Computed values

wolframite-type zinc tungstate / BLYP / ion-clamped dielectric constant 5.11
zinc-blende copper(I) chloride (F-43m) / revPBE+D3 / highest zone-centre mode frequency (LO/TO splitting included) 203 cm-1 / longitudinal optical phonon frequency at the Γ point 203 cm-1; vs observed: zone-centre LO phonon 220 cm⁻¹
Lu5In3 (P63/mcm) / optB88-vdW / unit cell dimension a 8.821 Å / unit cell dimension c 6.336 Å
claudetite (arsenic(III) oxide) (P21/c), using the r2SCAN-rVV10 relaxed structure / QSGW with the vertex / theoretical band gap E_g 6.7 eV; vs observed: band gap 4.0 eV (monoclinic)
beta-Na2S2 (P63/mmc) / PET-MAD (a learned potential that was trained on r2SCAN), at its own relaxed structure and not DFT's / volume per atom 22 Å³ per atom; vs observed: Na2S2 (R-3m): volume 26.23 Å³/atom (diffraction)
TbVO4 (I41/amd) / BEEF-vdW / elastic stiffness constant C33 281 GPa / elastic stiffness constant C44 44.6 GPa / elastic stiffness constant C66 17.2 GPa; vs observed: C66 13.1 GPa
α-Bi2O2(SeO3) (Aem2), using the r2SCAN-rVV10 relaxed structure / r²SCAN (remark: of the electrons alone, at long wavelengths) / index of refraction (n) 2.19 / refractive index anisotropy (Δn) 0.123
SmBiW2O9 (Pnma), geometry optimized with r2SCAN / DD-r2SCANH (remark: 4f levels left out) / theoretical lowest direct bandgap 5.36 eV
D-type erbium(III) sulfide / revPBE / heat of formation -2.0 eV/atom
uranium trisilicide (Pm-3m) / revPBE / magnetic moment 0.0 μB per atom
fcc copper / AM05 / longitudinal elastic wave velocity 5.15 km s⁻¹ / shear-wave speed 2.56 km s⁻¹ / Debye temperature θ_D 373 K; vs observed: longitudinal speed of sound 5.01 km/s (298 K), transverse speed of sound 2.326 km/s (fcc, resonant ultrasound spectroscopy), Debye temperature 315 K (fcc, mean value)
monoclinic Sr2CaWO6 / LDA / heat of formation -3.2 eV/atom
CdI2-type tin diselenide / PET-MAD (a learned potential that was trained on r2SCAN), at its own relaxed structure and not DFT's / heat of formation -0.4 eV/atom; vs observed: formation enthalpy -121.34 kJ/mol, or -0.41919 eV/atom
BaHo2ZnO5 (Pnma) / r2SCAN+rVV10 / volume per atom 13 Å³ per atom; vs observed: volume 13.85 Å³/atom (diffraction)
gallium tribromide (P21/c) / revTPSS (remark: it relaxed far from the starting structure) / unit cell dimension a 10.064 Å / length of lattice vector b 6.897 Å / unit cell dimension c 12.991 Å / unit cell parameter beta 109.00 degrees
lacunar spinel GaV4S8 (F-43m) / r²SCAN / volume per atom 18 Å³ per atom; vs observed: volume 17.34 Å³/atom (diffraction)
tetragonal BiOI (P4/nmm), on the r2SCAN+rVV10 structure / G0W0@r2SCAN, plus r2SCAN's shift by spin-orbit coupling / theoretical lowest direct bandgap 2.42 eV; vs observed: smallest direct gap 1.94 eV (298 K, optical absorption)
K3SmGa3B12S12I (P6322) / PBE0 / volume per atom 21 Å³ per atom; vs observed: volume 21.05 Å³/atom (293 K, diffraction)
RuO2 (Pa-3) / LAK / heat of formation -1.3 eV/atom; vs observed: RuO2 (tetragonal, P42/mnm): formation enthalpy -1.054 eV/atom (298 K)
rhodochrosite (manganese carbonate) (R-3c) / r²SCAN (remark: in its own antiferromagnetic order) / magnetic moment 0.0 μB per atom
α-tungsten hexachloride / PET-MAD (a learned potential that was trained on r2SCAN), at its own relaxed structure and not DFT's / heat of formation -1.1 eV/atom; vs observed: formation enthalpy -602.5 kJ/mol (298 K)
zinc-blende indium antimonide (F-43m) / B3LYP / volume per atom 37 Å³ per atom; vs observed: volume 33.85 Å³/atom (diffraction)
zircon-type LuPO4 (I41/amd) / BLYP / volume per atom 12 Å³ per atom; vs observed: volume 11.40 Å³/atom (diffraction)
rock-salt silver(I) fluoride (Fm-3m) / GGA-PBE / unit cell dimension a 5.024 Å; vs observed: a = 4.92 Å (rocksalt, 298 K)